| formula | symmetry | case | functional | remark | result | experimental value |
|---|---|---|---|---|---|---|
| hexagonal vanadium diboride | - | - | WC | - | density of states N(E) averaged over approximately E_F ± 0.2 eV 0.393 states/eV per atom; ⟨v_F⟩ 5.011 10⁵ m/s | - |
| CaSn2Sb2 | P-3m1 | in the CaZn2Sb2 lattice | DFT-PBEsol | - | density of states N(E) averaged over approximately E_F ± 0.2 eV 0.508 states/eV per atom | - |
| MgPdBi | F-43m | - | DFT-PBEsol | - | density of states N(E) averaged over approximately E_F ± 0.2 eV 0.379 states/eV per atom; ⟨v_F⟩ 8.535 10⁵ m/s; arithmetic mean of the Voigt and Reuss shear moduli 27.86 GPa; Young's modulus (Voigt–Reuss–Hill average) 74.89 GPa; C11 115.9 GPa; C12 62.28 GPa | - |
| diamond cubic tin | - | (001) plane strained biaxially by -3% | DFT-PBEsol | - | density of states N(E) averaged over approximately E_F ± 0.2 eV 0.071 states/eV per atom; strain energy per atom 12.25 meV per atom; direction-averaged in-plane stress σ_ip (positive for tension) -1.973 GPa | - |
| AgCuI2 | I4/mcm | - | DFT-PBEsol | - | density of states N(E) averaged over approximately E_F ± 0.2 eV 0.455 states/eV per atom | - |
| body-centered cubic niobium | - | - | DFT-PBEsol | - | density of states N(E) averaged over approximately E_F ± 0.2 eV 1.468 states/eV per atom; ⟨v_F⟩ 5.773 10⁵ m/s; arithmetic mean of the Voigt and Reuss shear moduli 29.89 GPa; Young's modulus (Voigt–Reuss–Hill average) 85.05 GPa; C11 264.7 GPa; C12 143.1 GPa | shear modulus = 37.1 GPa (polycrystal, ultrasonic interferometry), Young's modulus = 100 GPa (bcc), C11 = 247 GPa (bcc), C12 = 135 GPa (single crystal, 300 K) |
| face-centered cubic iridium | - | uniaxial [001] strain of +3.6%, laterally clamped | PBEsol+SOC | - | density of states N(E) averaged over approximately E_F ± 0.2 eV 0.984 states/eV per atom; ⟨v_F⟩ 6.920 10⁵ m/s; strain energy per atom 32.81 meV per atom; uniaxial stress σ (positive in tension) 20.09 GPa | - |
| NiCuGa | P3m1 | on the lattice of NiCuAl | DFT (r2SCAN) | - | density of states N(E) averaged over approximately E_F ± 0.2 eV 0.529 states/eV per atom; ⟨v_F⟩ 5.057 10⁵ m/s; free-carrier plasma energy averaged over all directions 6.022 eV; bare in-plane plasma frequency ω_p,ab 5.648 eV; ω_p ∥ c 6.709 eV; product of resistivity and electron mean free path, averaged over directions 8.486 10⁻¹⁶ Ω m² | - |
| Ag | Fm-3m | -1.5% biaxial strain in the (001) plane | PBEsol+SOC | - | density of states N(E) averaged over approximately E_F ± 0.2 eV 0.268 states/eV per atom; ⟨v_F⟩ 14.15 10⁵ m/s | - |
| rock-salt LaP | Fm-3m | at 8 GPa | DFT-PBEsol | - | density of states N(E) averaged over approximately E_F ± 0.2 eV 0.151 states/eV per atom; ⟨v_F⟩ 3.799 10⁵ m/s; arithmetic mean of the Voigt and Reuss shear moduli 50.76 GPa; Young's modulus (Voigt–Reuss–Hill average) 131.6 GPa; C11 253.2 GPa; C12 34.64 GPa | - |
| lithium | Im-3m | under 2 GPa | DFT-PBE | - | density of states N(E) averaged over approximately E_F ± 0.2 eV 0.466 states/eV per atom; ⟨v_F⟩ 8.304 10⁵ m/s; free-carrier plasma energy averaged over all directions 6.984 eV; product of resistivity and electron mean free path, averaged over directions 8.721 10⁻¹⁶ Ω m² | Li (Im-3m) at ambient pressure: plasma energy = 6.4 eV (Drude fit to optical data) |
| TaNbSi2 | P-6m2 | - | DFT-PBEsol | - | density of states N(E) averaged over approximately E_F ± 0.2 eV 0.833 states/eV per atom; ⟨v_F⟩ 4.018 10⁵ m/s; free-carrier plasma energy averaged over all directions 4.751 eV; bare in-plane plasma frequency ω_p,ab 4.285 eV; ω_p ∥ c 5.567 eV; product of resistivity and electron mean free path, averaged over directions 10.49 10⁻¹⁶ Ω m² | - |
| MoC2 | P6/mmm | on the lattice of MoB2 | DFT (r2SCAN) | - | density of states N(E) averaged over approximately E_F ± 0.2 eV 0.688 states/eV per atom; ⟨v_F⟩ 6.169 10⁵ m/s | - |
| gold | Fm-3m | (001) in-plane biaxial strain of +2%, no out-of-plane cell relaxation | DFT-PBE | - | density of states N(E) averaged over approximately E_F ± 0.2 eV 0.293 states/eV per atom; ⟨v_F⟩ 13.49 10⁵ m/s; free-carrier plasma energy averaged over all directions 8.633 eV; bare in-plane plasma frequency ω_p,ab 8.632 eV; ω_p ∥ c 8.635 eV; product of resistivity and electron mean free path, averaged over directions 8.980 10⁻¹⁶ Ω m² | unstrained Au (Fm-3m): plasma energy = 9 eV, plasma energy = 8.6 eV (Drude model), plasma energy = 9.1 eV (Drude plasma energy) |
| AlB2-type yttrium diboride | P6/mmm | uniaxial [11-20] strain of +2%, laterally clamped | DFT (LDA) | - | density of states N(E) averaged over approximately E_F ± 0.2 eV 0.332 states/eV per atom; ⟨v_F⟩ 5.902 10⁵ m/s; strain energy per atom 5.520 meV per atom; uniaxial stress σ (positive in tension) 7.458 GPa | - |
| Sc3InB | Pm-3m | in the Sc3InN lattice | DFT-PBEsol | - | density of states N(E) averaged over approximately E_F ± 0.2 eV 0.930 states/eV per atom | - |
| D03 Cu3Al | - | under 10 GPa | DFT (r2SCAN) | - | density of states N(E) averaged over approximately E_F ± 0.2 eV 0.249 states/eV per atom; ⟨v_F⟩ 12.29 10⁵ m/s; free-carrier plasma energy averaged over all directions 9.476 eV; product of resistivity and electron mean free path, averaged over directions 6.893 10⁻¹⁶ Ω m² | - |
| IrCu | P-6m2 | - | DFT (r2SCAN) | - | density of states N(E) averaged over approximately E_F ± 0.2 eV 1.159 states/eV per atom; ⟨v_F⟩ 3.088 10⁵ m/s; arithmetic mean of the Voigt and Reuss shear moduli 91.65 GPa; Young's modulus (Voigt–Reuss–Hill average) 245.8 GPa; C11 451.5 GPa; C12 220.4 GPa | - |
| rock salt lanthanum monosulfide | Fm-3m | - | DFT-PBE | - | density of states N(E) averaged over approximately E_F ± 0.2 eV 0.585 states/eV per atom; ⟨v_F⟩ 6.902 10⁵ m/s; arithmetic mean of the Voigt and Reuss shear moduli 40.56 GPa; Young's modulus (Voigt–Reuss–Hill average) 104.4 GPa; C11 196.0 GPa; C12 24.58 GPa | - |
| body-centered cubic vanadium | - | (001) in-plane biaxial strain of +1%, no out-of-plane cell relaxation | DFT-PBE | - | density of states N(E) averaged over approximately E_F ± 0.2 eV 1.838 states/eV per atom; ⟨v_F⟩ 3.807 10⁵ m/s; free-carrier plasma energy averaged over all directions 7.897 eV; bare in-plane plasma frequency ω_p,ab 7.874 eV; ω_p ∥ c 7.943 eV; product of resistivity and electron mean free path, averaged over directions 3.569 10⁻¹⁶ Ω m² | unstrained V (Im-3m): plasma energy = 5.29 eV (from infrared Drude fit, optical), plasma energy = 4.9 eV (295 K, Drude fit), plasma energy = 5.16 eV (Drude fit by eye to infrared optical constants) |
| Cu3Au | Fm-3m | - | DFT-PBEsol | - | density of states N(E) averaged over approximately E_F ± 0.2 eV 0.294 states/eV per atom; ⟨v_F⟩ 10.98 10⁵ m/s | - |
| α-tantalum hemicarbide | - | - | DFT (r2SCAN) | - | density of states N(E) averaged over approximately E_F ± 0.2 eV 0.220 states/eV per atom; ⟨v_F⟩ 5.001 10⁵ m/s; free-carrier plasma energy averaged over all directions 3.810 eV; bare in-plane plasma frequency ω_p,ab 3.664 eV; ω_p ∥ c 4.086 eV; product of resistivity and electron mean free path, averaged over directions 22.39 10⁻¹⁶ Ω m² | - |
| rutile platinum dioxide | P4_2/mnm | - | DFT-PBE | - | density of states N(E) averaged over approximately E_F ± 0.2 eV 0.538 states/eV per atom | - |
| CdAg2S2 | P-3m1 | - | DFT-PBEsol | doubtful | density of states N(E) averaged over approximately E_F ± 0.2 eV 0.035 states/eV per atom | - |
| WTaCSi | P3m1 | in the WMoCSi lattice | DFT-PBE | - | density of states N(E) averaged over approximately E_F ± 0.2 eV 0.636 states/eV per atom; ⟨v_F⟩ 2.863 10⁵ m/s | - |
| B2 CoGa | Pm-3m | on the lattice of CoAl | DFT-PBEsol | - | density of states N(E) averaged over approximately E_F ± 0.2 eV 0.579 states/eV per atom; ⟨v_F⟩ 2.827 10⁵ m/s; arithmetic mean of the Voigt and Reuss shear moduli 80.73 GPa; Young's modulus (Voigt–Reuss–Hill average) 215.7 GPa; C11 270.6 GPa; C12 193.4 GPa | - |
| α-tantalum | - | under 4 GPa | DFT-PBE | - | density of states N(E) averaged over approximately E_F ± 0.2 eV 1.325 states/eV per atom; ⟨v_F⟩ 5.991 10⁵ m/s | - |
| HfWCN | P3m1 | - | DFT (LDA) | - | density of states N(E) averaged over approximately E_F ± 0.2 eV 0.360 states/eV per atom; ⟨v_F⟩ 3.687 10⁵ m/s | - |
| TaMo | Cmmm | - | DFT (LDA) | - | density of states N(E) averaged over approximately E_F ± 0.2 eV 0.620 states/eV per atom; ⟨v_F⟩ 7.381 10⁵ m/s | - |
| TiMo | Pm-3m | - | DFT-PBEsol | - | density of states N(E) averaged over approximately E_F ± 0.2 eV 1.685 states/eV per atom; ⟨v_F⟩ 4.243 10⁵ m/s; free-carrier plasma energy averaged over all directions 8.656 eV; product of resistivity and electron mean free path, averaged over directions 3.649 10⁻¹⁶ Ω m² | - |
| fluorite-type NbH2 | Fm-3m | - | revPBE | - | density of states N(E) averaged over approximately E_F ± 0.2 eV 0.342 states/eV per atom; ⟨v_F⟩ 5.298 10⁵ m/s | - |
| vanadium trialuminide | I4/mmm | in the TaAl3 lattice | DFT-PBEsol | - | density of states N(E) averaged over approximately E_F ± 0.2 eV 0.233 states/eV per atom; ⟨v_F⟩ 2.026 10⁵ m/s | - |